- GaHgI in P3m1: r²SCAN+rVV10 volume 31.2 Å³ per atom
- In$_2$MgBr$_3$Cl in Immm: r²SCAN+rVV10 volume 29.9 Å³ per atom
- Mg7Ga2 in P-31m: r²SCAN volume 20.9 Å³ per atom
- PtTi$_3$N in I4/mcm: r²SCAN volume 13.6 Å³ per atom
- Ni2InSeS2 in Cc: r²SCAN volume 20.2 Å³ per atom
- CeLiKBr$_6$ in P$\bar{3}$1c: r²SCAN+rVV10 volume 33.7 Å³ per atom
- Sn$_3$Sc$_9$C$_2$ in P$\bar{3}$m1: r²SCAN volume 19.9 Å³ per atom
- GaAgLa in Pmma: r²SCAN volume 24.8 Å³ per atom
- CuBa$_2$O$_2$Br in R$\bar{3}$m: r²SCAN+rVV10 volume 25.7 Å³ per atom [measured: volume = 25.94 Å³/atom (diffraction)]
- SnAu in Cmcm: r²SCAN volume 22.1 Å³ per atom [measured: SnAu (P63/mmc): volume = 22.35 Å³/atom (diffraction)]
- PuAgLiBr$_6$ in P$\bar{3}$1c: r²SCAN+U volume 29.4 Å³ per atom
- CrPaO4 in Pbcn: r²SCAN+U volume 12.5 Å³ per atom